{"compound": "NaLiSeO4", "space_group": "I-4, #82", "system": "substitutional N on the O site (NO), doped with 25% nitrogen", "method": "PBEsol0", "computed largest gap near EF [eV]": 3.430, "computed energy of the lowest unoccupied state relative to the highest occupied state [eV]": 3.430, "total magnetic moment per cell [μB]": 1, "largest atomic spin magnetic moment [μB]": 0.587}
{"compound": "Cs3IrO4", "space_group": "I4/mmm, #139", "system": "substitutional Ru on the Ir site (RuIr), sublattice concentration 1/4", "method": "PBEsol", "computed largest gap near EF [eV]": 0.776, "computed energy of the lowest unoccupied state relative to the highest occupied state [eV]": 0.000}
{"compound": "InGa3Te3S", "space_group": "P3m1", "method": "HSE06+D3(BJ)", "computed largest gap near EF [eV]": 0.898, "computed energy of the lowest unoccupied state relative to the highest occupied state [eV]": 0.898}
{"compound": "Na3TlI4", "space_group": "Cmmm, #65", "method": "SCAN", "computed largest gap near EF [eV]": 3.519, "computed energy of the lowest unoccupied state relative to the highest occupied state [eV]": 3.519}
{"compound": "Lu3Au3Sb4", "space_group": "I-43d, #220", "system": "substitutional Sc on the Lu site (ScLu), sublattice concentration 1/12", "method": "PBEsol", "computed largest gap near EF [eV]": 0.573, "computed energy of the lowest unoccupied state relative to the highest occupied state [eV]": 0.573}
{"compound": "AgNCO", "space_group": "P2_1/m, #11", "system": "substitutional Ge on the O site (GeO), sublattice concentration 1/8", "method": "rVV10", "remark": "doubtful", "computed largest gap near EF [eV]": 1.055}
{"compound": "AgAlSe2", "space_group": "P3m1", "method": "rev-vdW-DF2", "computed largest gap near EF [eV]": 0.835, "computed energy of the lowest unoccupied state relative to the highest occupied state [eV]": 0.835, "expt.": "AgAlSe2 (I-42d): band gap 2.7 eV (powder, diffuse reflectance)"}
{"compound": "BaSr2GaO4F", "space_group": "I4/mcm, #140", "system": "substitutional Pb on the Ga site (PbGa), sublattice concentration 1/4", "method": "BEEF-vdW", "remark": "doubtful", "computed largest gap near EF [eV]": 1.843}
{"compound": "Li4RuH6", "space_group": "R-3c, #167", "system": "neutral O interstitial (O(i)), 44-atom supercell", "method": "r²SCAN+rVV10", "computed largest gap near EF [eV]": 2.605, "computed energy of the lowest unoccupied state relative to the highest occupied state [eV]": 2.605}
{"compound": "BeAg2I4", "space_group": "I-42m", "system": "Br substituting for I, 12.5% Br", "method": "LDA", "computed largest gap near EF [eV]": 2.095, "computed energy of the lowest unoccupied state relative to the highest occupied state [eV]": 2.095}
{"compound": "SrTl2SnCl6", "space_group": "R3, #146", "method": "HSE06", "computed largest gap near EF [eV]": 4.305, "computed energy of the lowest unoccupied state relative to the highest occupied state [eV]": 4.305}
{"compound": "SrCa8Sb6", "space_group": "R-3, #148", "system": "neutral Ar interstitial (Ar(i)), 30-atom supercell", "method": "PBEsol", "remark": "doubtful: it relaxed to a cell whose proportions differ from the given one's by over 8%", "computed largest gap near EF [eV]": 0.551, "computed energy of the lowest unoccupied state relative to the highest occupied state [eV]": 0.551}
{"compound": "GdFeO3-type YTiO3", "system": "substitutional N on the O site (NO) (4-fold site), sublattice concentration 1/24", "method": "HSE06", "computed largest gap near EF [eV]": 2.272, "computed energy of the lowest unoccupied state relative to the highest occupied state [eV]": 1.342, "total magnetic moment per cell [μB]": 7, "largest atomic spin magnetic moment [μB]": 0.734, "expt.": "undoped YTiO3 (orthorhombic perovskite, Pnma): band gap 1.0 eV (Mott gap)"}
{"compound": "InAl3P2Sb2", "space_group": "P3m1", "system": "neutral In-on-P antisite (next to 3 Al and 1 In), 32-atom cell", "method": "HSE06", "computed largest gap near EF [eV]": 0.325, "computed energy of the lowest unoccupied state relative to the highest occupied state [eV]": 0.000}
{"compound": "Sr2AlBiO6", "space_group": "P21/c", "system": "neutral O vacancy (site 2 of 3), 40-atom cell", "method": "GW (G₀W₀@r²SCAN)", "computed largest gap near EF [eV]": 2.765, "computed energy of the lowest unoccupied state relative to the highest occupied state [eV]": 2.765}
{"compound": "wakefieldite (YVO4)", "system": "substitutional P on the vanadium site (P(V)), sublattice concentration 1/6", "method": "PBEsol", "computed largest gap near EF [eV]": 2.882, "computed energy of the lowest unoccupied state relative to the highest occupied state [eV]": 2.882, "expt.": "undoped YVO4 (I41/amd): band gap 3.8 eV"}
{"compound": "PbFCl-type LaSF", "method": "PBEsol0", "computed largest gap near EF [eV]": 2.921, "computed energy of the lowest unoccupied state relative to the highest occupied state [eV]": 2.921, "expt.": "optical gap 3.0 eV (tetragonal, PbFCl type, diffuse reflectance)"}
{"compound": "Ga3AlN3P", "space_group": "Pm, #6", "system": "substitutional As on the N site (AsN) (site 1 of 3), sublattice concentration 1/12", "method": "HSE06", "computed largest gap near EF [eV]": 0.659, "computed energy of the lowest unoccupied state relative to the highest occupied state [eV]": 0.659}
{"compound": "K4AuCl3", "space_group": "Pm-3m, #221", "method": "r²SCAN+D4", "computed largest gap near EF [eV]": 4.185, "computed energy of the lowest unoccupied state relative to the highest occupied state [eV]": 4.185}
{"compound": "CsNaHgTe2", "space_group": "C2/m, #12", "method": "PBEsol", "computed largest gap near EF [eV]": 1.570, "computed energy of the lowest unoccupied state relative to the highest occupied state [eV]": 1.570}
{"compound": "BaSi4O9", "space_group": "P-6c2", "system": "Bi substituting for Si (6-fold site), 1 in 8", "method": "vdW-DF-cx", "computed largest gap near EF [eV]": 3.905, "computed energy of the lowest unoccupied state relative to the highest occupied state [eV]": 0.179}
{"compound": "MgCd5S6", "space_group": "P3m1", "system": "Se substituting for S (site 2 of 6), 1 in 18", "method": "r²SCAN+rVV10", "computed largest gap near EF [eV]": 1.677, "computed energy of the lowest unoccupied state relative to the highest occupied state [eV]": 1.677}
{"compound": "AgGaGeSe4", "space_group": "I-4, #82", "system": "neutral Ag-site vacancy (VAg), 56-atom supercell", "method": "r²SCAN+D3(BJ)", "computed largest gap near EF [eV]": 1.781, "computed energy of the lowest unoccupied state relative to the highest occupied state [eV]": 0.000, "expt.": "undoped AgGaGeSe4 (tetragonal): band gap 2.27 eV"}
{"compound": "YMg7C8N16", "space_group": "C2/m, #12", "system": "dopants on nearby sites", "method": "HISS", "computed largest gap near EF [eV]": 4.699, "computed energy of the lowest unoccupied state relative to the highest occupied state [eV]": 0.553}